First-principles data

Formula & Space group & Case & Functional & Result & lab value \\
\hline
mixed-valence perovskite AuCsI$_{3}$ & - & - & r2SCAN+rVV10 & shear modulus 7 GPa; Young's modulus 19 GPa & - \\
AlO$_{6}$Pr$_{2}$Rh & R-3 & - & r²SCAN & shear modulus 83 GPa; Young's modulus 219 GPa & - \\
RbLiMn2P2 & P4mm & - & r2SCAN+rVV10 & density 3.38 g/cm³; energy above competing phases 34 meV/atom; cohesive energy 3.42 eV/atom & - \\
BaF$_{6}$Pb$_{2}$ & P3 & non-spin-polarized & PBE0 & calculated band gap 5.88 eV & - \\
F$_{6}$SnTl$_{2}$ & Fm-3m & - & r2SCAN+U & volume 18.2 Å³/atom & - \\
Sr-åkermanite (MgO$_{7}$Si$_{2}$Sr$_{2}$) & - & - & r²SCAN & density 3.68 g/cm³; energy above competing phases -18 meV/atom; cohesive energy 6.12 eV/atom & - \\
F$_{6}$PtTi & R-3 & - & r²SCAN & energy of formation -2.62 eV/atom & - \\
CuF$_{6}$LiNi & R-3 & transition: Curie & PBE force theorem, mean field & mean-field Curie temperature by the force theorem 500 K & - \\
α′-AlH$_{3}$ & - & - & r²SCAN & calculated least direct gap 3.98 eV & AlH3 (R-3c): optical gap = 3.72 eV (powder, UV-vis diffuse reflectance absorption edge) \\
NaCrTiO4 & P1 & - & r2SCAN+U & energy of formation -2.70 eV/atom & - \\
BBeLiN$_{2}$ & Cccm & - & r2SCANh & net moment 0.00 μB/atom & - \\
Cu$_{3}$Sb$_{4}$Sc$_{3}$ & I-43d & - & G₀W₀@r2SCAN & calculated excess of the least direct gap over the band gap by G0W0, before the exciton 0.06 eV & - \\
(PCl3)(BrCl) & Cm & - & r2SCAN+D4 & volume 29.9 Å³/atom & - \\
Be$_{2}$CrF$_{7}$ & R-3m & - & r2SCAN+U & energy of formation -3.30 eV/atom & - \\
CoF$_{3}$Ne & I4/mcm & - & r2SCAN+U & calculated least direct gap 2.41 eV & - \\
Mn$_{2}$PdPt & P4/mmm & - & GGA-PBE & volume 14.6 Å³/atom & - \\